Calculations on Ca2STe (R-3m) with DD-r2SCANH yield a theoretical smallest direct gap of 3.596 eV.

With r2SCAN+rVV10+SOC, we obtain for ZrSn2S2Se4 (#12) (pressurized to 2 GPa) a theoretical smallest direct gap of 0.717 eV.

With HSE06 hybrid DFT, we obtain for Hg4Zn2S3Se3 (#156) (-2.25% equibiaxial strain in (0001), other strain components zero) a theoretical smallest direct gap of 0.432 eV, an energy relative to the unstrained cell of 10.67 meV/atom and a mean in-plane stress, positive in tension of -3.101 GPa.

Calculations on B3 MgSe ((111) plane strained biaxially by +2.4%) with DFT (PBEsol) yield a theoretical smallest direct gap of 2.220 eV. Experiment gives unstrained MgSe (zinc blende, F-43m) a band gap of 4.05 eV (300 K).

With evGW0@r2SCAN, we obtain for Sr2Sb2O2S3 (#12) ((001) plane strained biaxially by +2.4%) a theoretical smallest direct gap of 2.033 eV. When unstrained Sr2Sb2O2S3 (P21/c) is measured, the band gap is 2.44 eV (powder, diffuse reflectance).

With DFT-LDA, we obtain for MgCdSeS (#109) a theoretical smallest direct gap of 0.929 eV.

With HSE06 hybrid DFT, we obtain for LiRb2TeF (#123) a theoretical smallest direct gap of 1.651 eV.

Calculations on Ga4CO4 (#82) with HISS yield a theoretical smallest direct gap of 4.367 eV, a shear modulus (Hill average) of 62.12 GPa, a Young's modulus (Hill average) of 160.3 GPa, an elastic constant C11 of 175.2 GPa, an elastic constant C12 of 95.65 GPa and an elastic constant C13 of 105.8 GPa.

With WC, we obtain for SrZrSeO6 (#149) a theoretical smallest direct gap of 2.063 eV.

Calculations on MgSnBr6 (#148) ((0001) plane strained biaxially by +1.5%) with GW (G₀W₀@HSE06) yield a theoretical smallest direct gap of 3.174 eV.

With HSE06 hybrid DFT, we obtain for lithium niobite (LiNbO2) ((11-20) plane strained biaxially by +2.4%) a theoretical smallest direct gap of 2.182 eV.

Calculations on stannite Cu2CdSiTe4 (I-42m) (+1% biaxial strain in the (110) plane) with GW (G₀W₀@HSE06) yield a theoretical smallest direct gap of 1.192 eV.

With r2SCAN50, we obtain for ZnTiF6 (#225) ((001) plane strained biaxially by +3%) a theoretical smallest direct gap of 10.90 eV.

Calculations on ZnO (P42/mnm) (+1.6% uniaxial strain along [001]) with GW (G₀W₀@PBEsol) yield a theoretical smallest direct gap of 2.226 eV. Experimentally, unstrained ZnO (wurtzite, P63mc) has a band gap of 3.44 eV (direct, low temperature).

With r2SCAN meta-GGA, we obtain for SrWO4 (#13) a theoretical smallest direct gap of 3.694 eV.

Calculations on MgCd3O4 (#65) with HSE06 hybrid DFT yield a theoretical smallest direct gap of 1.295 eV.